We ran r²SCAN on hexagonal CrSi4W (P6_422) and found that its formation energy from the elements is -0.22 eV per atom. When monoclinic aluminum monosulfide (P2/m) is calculated with r²SCAN, the G is 13 GPa and the E-modulus is 35 GPa. We ran r²SCAN on triclinic Ca4MgSr5Te10 (P-1) and found that its incompressibility is 38 GPa. We ran r²SCAN on orthorhombic O12PbV4 (Pbcn) and found that its density ρ is 3.71 g/cm^3, its formation energy ΔE_cp relative to the most competing phases is 97 meV per atom and its cohesion energy is 5.41 eV per atom. We ran r²SCAN on trigonal AsSSc (P3m1) and found that its formation energy from the elements is -1.47 eV per atom. We ran r²SCAN on the (101) surface plane of tetragonal Fe2NiPd (P4/mmm) and found that its surface formation energy is 2.14 J/m². We ran phonons alone in r2SCAN, at 300 K on hexagonal B5BeZr3 (P-6m2) (spin-orbit: if heavy) and found that its electron-phonon resistivity ρ_e-ph at T = 300 K is 9.44 uOhm cm and its conduction-electron mean free path at 300 K calculated with r2SCAN plus any correction for spin-orbit interaction is 15.7 nm. We ran G₀W₀@r2SCAN (with r2SCAN's spin-orbit coupling added) on rhombohedral B2HfO6Sr (R-3) and found that its calculated lowest direct energy gap at the G0W0 level including spin–orbit interaction is 8.27 eV and its calculated E_g,dir − E_g (G0W0+SOC) is 0.10 eV. We ran rev-vdW-DF2 on trigonal GeInSe3 (P-31m) and found that its formation energy from the elements is -0.39 eV per atom. When orthorhombic CaNbO3 is calculated with HSE06, the calculated E_g is 0.27 eV. We ran HSE06 on trigonal AsP (P3m1) and found that its calculated E_g is 0.97 eV. When AsP (alloy, Cmce) is measured, the band gap is 0.23 eV (FTIR absorption). When rhombohedral Al6Ba6O18SrYb2 (R-3m) is calculated with r²SCAN, the mean atomic volume is 15.9 A^3/atom. We ran r²SCAN on monoclinic GeSeSnTe (Cm) and found that its formation energy from the elements is -0.21 eV per atom. When monoclinic SSe2 (C2) (temperature: 300) is calculated with Boltzmann equation in r2SCAN+rVV10 (remark: relaxed again to a volume 9% smaller than its try's), the lattice thermal conductivity (κ_xx + κ_yy + κ_zz)/3 at 300 K (r2SCAN, BTE) is 1.77 W/(m K), the smallest eigenvalue of the κ_L tensor at 300 K (r2SCAN-BTE) is 0.63 W/(m K), the κ_L,max/κ_L,min at 300 K (r2SCAN, BTE) is 6.03, the mean relative spectral width of the phonon modes at 300 K from Boltzmann transport theory at the r²SCAN level is 3.00 % and the ratio of coherence conductivity κ_c to total lattice thermal conductivity κ_L at 300 K (BTE with the r2SCAN functional) is 2.82 %. We ran r2SCAN+rVV10 on Tl10Hf5O2F30 (P-1) and found that its density ρ is 7.60 g/cm^3 and its cohesion energy is 4.84 eV per atom. We ran HSE06 on rhombohedral CdO3Pd (R-3) and found that its calculated E_g is 2.48 eV. We ran r²SCAN on monoclinic Ag2BaLiMg2Sb4Y (P2_1/m) and found that its density ρ is 5.56 g/cm^3, its formation energy ΔE_cp relative to the most competing phases is 54 meV per atom and its cohesion energy is 3.20 eV per atom. When NiTe2O5 (C2/c) (temperature: 300) is calculated with Boltzmann equation in the hybrid HSE06, the HSE06 average phonon linewidth-to-frequency ratio at 300 K is 8.9 %. We ran r²SCAN on TlAlGeSiO6 (I41/a) and found that its formation energy from the elements is -2.44 eV per atom. We ran r2SCAN with the gap of HSE06, with independent particles on monoclinic GaKTe2 (C2/c) (gap: HSE06, wavelength: 248, period: 100, width: 30, height: 150) and found that its film RI at 248 nm is 2.81 and its optical constant k of the film at 248 nm is 1.55. We ran r²SCAN on the (120) surface of PbSn2O6 (Pbcn) and found that its surface formation energy is 1.45 J/m². We ran r2SCAN, for the best-conducting or the mean polarisation on tetragonal Bi3Li4 (P4/mmm) (remark: above a zero of ε1 at 2.88 eV that is too damped to count) and found that its lowest plasmon energy ħω_p (highest-conductivity or averaged polarization) is 12.75 eV. When rhombohedral AgLa3 (R-3c) is calculated with a learned potential, harmonic, on a structure that the potential relaxed and DFT didn't, the frequency of the softest zone-centre optic mode with a machine-learning interatomic potential (negative when imaginary) is 26 cm-1, the highest Γ-point phonon frequency without LO-TO splitting (machine-learning potential) is 126 cm-1, the lowest phonon frequency at cell-doubling wavevectors from a machine-learning potential (negative if imaginary) is -11 cm-1, the most negative phonon frequency (MLIP, 0 if no imaginary modes) is -11 cm-1 and the highest phonon wavenumber calculated with a machine-learning force field is 126 cm-1. We ran r²SCAN on orthorhombic Rb2SnTe4 (Pnma) and found that its density ρ is 4.65 g/cm^3, its formation energy ΔE_cp relative to the most competing phases is 11 meV per atom and its cohesion energy is 2.71 eV per atom. We ran r2SCAN with the gap of HSE06, with independent particles on tetragonal AsRh4Sc3Te3Ti (P-42m) and found that its optical constant k of the film at 365 nm is 2.45 and its film RI at 365 nm is 3.77. When NiMn2F6 (R3) is calculated with r2SCAN+U, the magnetization M is 0.22 Bohr magnetons per atom. We ran HSE06 on Pb4Sn2TaSbO13 (P21) and found that its calculated minimum direct energy gap is 2.56 eV. We ran r2SCAN+rVV10 on the (122) surface of Al3SbTe3 (Amm2) and found that its surface formation energy is 0.47 J/m². We ran r²SCAN on orthorhombic B2NiTa (Pnma) and found that its incompressibility is 302 GPa. When the (111) surface plane of monoclinic AlC2N4Na (C2/m) is calculated with r²SCAN, the surface formation energy is 0.30 J/m². When trigonal Ba3Li2O16P4Zr (P3) is calculated with HSE06, the highest zone-centre vibrational wavenumber from HSE06, excluding the LO shift is 1246 cm-1, the integrated molar absorption coefficient of the strongest IR line at the HSE06 level is 4310 km/mol per formula unit, the ΣI_IR/V (all modes, HSE06) is 52.90 km/mol per Å³, the fraction of the total IR intensity in the strongest line (HSE06) is 22 % and the position of the strongest IR peak (HSE06) is 970 cm-1. When orthorhombic K2S2Te (Cmc2_1) is calculated with r²SCAN, the ε_∞ (r2SCAN) is 5.71.